GGA-PBE predicts that tetragonal tungsten(VI) oxide [P4/nmm] has a formation enthalpy of -2.2 eV/atom. In experiments on WO3 (P21/c), the formation enthalpy is -200 kcal/mol.
PBE+D3(BJ) gives a neutral S-on-Se antisite (next to 3 Mo) in WMo3S6Se2 [P3m1] (36-atom cell, from the pure elements) an E_form of -0.6 eV.
MACE-MPA-0 (machine-learned potential) gives Se_S (site 3 of 4) in Mo3WS4Te4 [P3m1] (substituted fraction x = 1/16) (remark: doubtful: it includes the strain energy of another functional's geometry) an energy of substitution of 0.2 eV.
HSE06+D3(BJ) predicts that 9R-zinc sulphide (11-20) (t_film = 7.5 Å) has a calculated VBM–CBM gap of 4.0 eV. Experimentally, bulk ZnS (zinc blende, F-43m) has a band gap of 3.7 eV.
SevenNet-l3i5 (machine-learned potential) gives Ni7Zr2Hf2Ge6 [Fmmm] a cell volume per atom of 14 Å^3/atom.
GGA-PBE gives RbYCdN2 [P222] (remark: doubtful: it includes the strain energy of another functional's geometry) a formation enthalpy of -0.2 eV/atom.
GGA-PBEsol predicts that a neutral O vacancy (site 3 of 4) in ScInSi2O7 [C2] (33-atom cell) has a calculated largest gap near EF of 2.956 eV and a calculated E_gap (HOMO-LUMO) of 2.956 eV.
GGA-PBE gives GeSiO4 (100) [Pmn2_1] (t_film = 4.2 Å) (remark: doubtful: it includes the strain energy of another functional's geometry) a γ_surf of 2.1 J/m².
PBE+D3(BJ) predicts that a sheet of In2SeS [Cm] (2 layers) has a cleavage energy of 0.5 J/m².
PBE0@PBE predicts that MgPbSSe [Cm] has a calculated VBM–CBM gap of 1.9 eV.
GGA-PBEsol predicts that Pr2SnGe2 [P4/mbm] (remark: doubtful: the run may have ended in a false, metastable or unconverged electronic or spin state) has a formation enthalpy of -0.7 eV/atom.
GGA-PBEsol predicts that the (11-20) surface of LuYO3 [P3m1] (5.4 Å film) has a valence band maximum below the vacuum level of 3.9 eV.
r²SCAN predicts that Mg8SiGe3 [Pm-3m] has an effective mass of electrons of 0.24 mₑ.
rev-vdW-DF2 gives a sheet of 2H-WS2 [P63/mmc] (3 layers) an electron affinity χ of 4.2 eV. As measured, WS2 (R3m) has an electron affinity of 3.62 eV (film, 1 layer, inverse photoemission with UPS).
r²SCAN predicts that a 2D slab of PtHfSSe3 [Pm] (2-layer stack) has a calculated Eg (direct) of 0.796 eV.
vdW-DF-cx predicts that a 2D slab of α-germanium monosulfide (2-layer stack) has a valence band maximum below the vacuum level of 5.0 eV. In the lab, GeS (orthorhombic layered, Pnma) shows an ionisation energy of 5.74 eV (XPS).
GGA-PBEsol gives Ge2BiSbTe5 [Cm] a cell volume per atom of 30 Å^3/atom.
r²SCAN+D3(BJ) gives zinc metastannate [R32] a calculated VBM–CBM gap of 1.9 eV. When ZnSnO3 (phase not stated) is measured, the band gap is 3.5 eV (1e+20 carriers per cm³).
LDA predicts that Hf3CN2 [P-3m1] has a density of states N(E) averaged over approximately EF ± 0.4 eV of 0.264 states/eV per atom.
GGA-PBEsol gives CuAgCo2 (010) [Cm] (t_film = 3.9 Å) a density of states N(E) averaged over approximately EF ± 0.2 eV of 1.042 states/eV per atom, a spin polarisation near the Fermi level of -73.48 % and a highest spin magnetic moment among all atomic sites of 1.835 Bohr magnetons.
GGA-PBE predicts that V_P^{0} (site 2 of 2) in AlGa3P2As2 [R3m] (32-atom supercell) has an avg. 1NN radial relaxation around the defect (+ outward, − inward) of -0.075 Å and a largest displacement of a host atom of 0.286 Å.
LDA predicts that Nb2Zr [Fd-3m] has a density of states N(E) averaged over approximately EF ± 0.4 eV of 1.515 states/eV per atom.
PW91 predicts that HgCdS2 (11-20) [P3m1] (t_film = 4.2 Å) has an electron affinity χ of 4.0 eV.
GGA-PBEsol gives ZnMg4O5 (100) [C2/m] (t_film = 4.3 Å) an electron affinity χ of 3.9 eV.